Computed values

Formula  Space group  System  Method  Remark  Result  experiment
HgCu2SiS3Se  Cm  -  HSE06  -  calculated smallest direct gap 1.460 eV; hole mass (harmonic mean over directions) 0.425 m_e  -
Co2NbScSb2  Pmn2_1  -  HSEsol  -  calculated smallest direct gap 1.294 eV  -
VN (110)  I4_1md  thickness t = 7.5 Å  r2SCAN  -  calculated smallest direct gap 0.167 eV  -
CsCl2 (110)  I4/mmm  thickness t = 10.0 Å  HSE12s  -  calculated smallest direct gap 4.161 eV  -
CaCuBi  -  (110) film, about 9 Å thick, with Mg for the outermost Ca  PBEsol  doubtful: the gap is so narrow that the bands may be crossed or inverted  calculated smallest direct gap 0.034 eV  -
ZnS2C2O6F6  R-3  atomically thin sheet, 1 monolayer  HSE06+D3  -  calculated smallest direct gap 8.335 eV; hole mass (harmonic mean over directions) 2.069 m_e  -
GaAl2N3  I-4m2  (100) surface, 7.8 Å film  HISS  -  calculated smallest direct gap 4.214 eV  GaAl2N3 (alloy, P63mc): band gap 4.87 eV (film, optical transmittance and reflectance)
Ag2GeTe3 (010)  Cc  thickness t = 20.0 Å  mBEEF  -  calculated smallest direct gap 0.275 eV  -
ordered Sn0.5Ge0.5  P2_1  -  HSE06  -  calculated smallest direct gap 0.534 eV  -
rutile SnO2  P42/mnm  (101) surface, 10.7 Å film  HSEsol  -  calculated smallest direct gap 2.231 eV  bulk SnO2 (P42/mnm): band gap 3.64 eV
CsGeBiBr6  P312  -  HSE12s  -  calculated smallest direct gap 3.528 eV  -
ordered Sn0.5Ge0.25Si0.25 (010)  P2_1/m  film thickness: 4.3 Å, termination: H  r2SCAN  -  calculated smallest direct gap 2.198 eV  -
AuCaP (11-20)  P6_3/mmc  thickness t = 8.5 Å  r2SCAN  -  calculated smallest direct gap 1.166 eV  -
Rb2AgCoCl6  P-3m1  -  N12-SX  -  calculated smallest direct gap 2.794 eV  -
ordered Hg0.6Zn0.4Se0.4Te0.6  Cm  -  HSE06  -  calculated smallest direct gap 0.468 eV  -
InAgSe2  Pna2_1  -  HISS  -  calculated smallest direct gap 1.471 eV  InAgSe2 (chalcopyrite, I-42d): band gap 1.24 eV (300 K)